Simulation summary

Q: What does r²SCAN give for MgNb2O6 in P21/c?
A: The volume is 11.5 Å³ per atom.
As measured, MgNb2O6 (Pbcn) has a volume of 11.31 Å³/atom (diffraction).

Q: What does r²SCAN give for CuC4NH3I in P-1?
A: The volume is 13.5 Å³ per atom.

Q: What does r²SCAN give for Zr11Co4Al9 in Cmmm?
A: The volume is 18.0 Å³ per atom.

Q: What does r2SCAN+D4 give for Se3Zr in P21/m?
A: The volume is 24.4 Å³ per atom.
Measurements on it find a volume of 23.74 Å³/atom (diffraction).

Task: estimate the r2SCANh result for stannite Cu2MgS4Sn.
Answer: volume 20.6 Å³ per atom

Q: What does r2SCAN+rVV10 give for Bi3InSe6 in R3m?
A: The volume is 28.2 Å³ per atom.

Q: What does r²SCAN give for Ga3Zr in I4/mmm?
A: The volume is 17.2 Å³ per atom.
Experimentally, it has a volume of 17.21 Å³/atom (diffraction).

Task: estimate the r2SCAN+rVV10 result for BaN2Si in Cmce.
Answer: volume 15.1 Å³ per atom
In the lab, BaN2Si (Cmce) shows a volume of 15.09 Å³/atom (150 K, diffraction).

Task: estimate the r2SCAN+rVV10 result for BiCuSr in P63/mmc.
Answer: volume 27.1 Å³ per atom

Q: What does HSE06+D3 give for defect chalcopyrite Al2CdTe4?
A: The volume is 30.7 Å³ per atom.

Q: What does r²SCAN give for Co2Ge2U in I4/mmm?
A: The volume is 16.0 Å³ per atom.
Experiment gives it a volume of 15.81 Å³/atom (diffraction).

Task: estimate the r2SCAN+rVV10 result for half-Heusler PdSnZr.
Answer: volume 21.2 Å³ per atom
When PdSnZr (F-43m) is measured, the volume is 21.05 Å³/atom (diffraction).

Task: estimate the r²SCAN result for HgNSc3 in Pm-3m.
Answer: volume 17.3 Å³ per atom

Q: What does r²SCAN give for BNi32 in Pm-3m (without spin polarization)?
A: The volume is 10.3 Å³ per atom.

Task: estimate the r²SCAN result for Al2CuLi2 in R-3m.
Answer: volume 13.7 Å³ per atom

Q: What does r²SCAN give for GaV7 in F4132?
A: The volume is 13.4 Å³ per atom.

Q: What does r²SCAN give for Y2IrO6 in P212121?
A: The volume is 13.1 Å³ per atom.

Q: What does HSE06 give for CaO5SiV in P21/c?
A: The volume is 11.3 Å³ per atom.

Q: What does r2SCAN+U give for BaF6Ge in R-3m?
A: The volume is 13.8 Å³ per atom.
In the lab, it shows a volume of 13.63 Å³/atom (diffraction).

Q: What does r²SCAN give for Ga3Zr5 in P63/mcm?
A: The volume is 20.4 Å³ per atom.

Q: What does HSE06 give for In4Sn3O12 in P-1?
A: The volume is 12.1 Å³ per atom.

Q: What does r2SCAN+U+rVV10 give for F2NiO6S2 in R-3?
A: The volume is 12.8 Å³ per atom.

Q: What does r2SCANh give for CuGeNO in Pmc21 (without spin polarization)?
A: The volume is 13.2 Å³ per atom.

Task: estimate the r²SCAN result for AgErSn in P63mc.
Answer: volume 23.2 Å³ per atom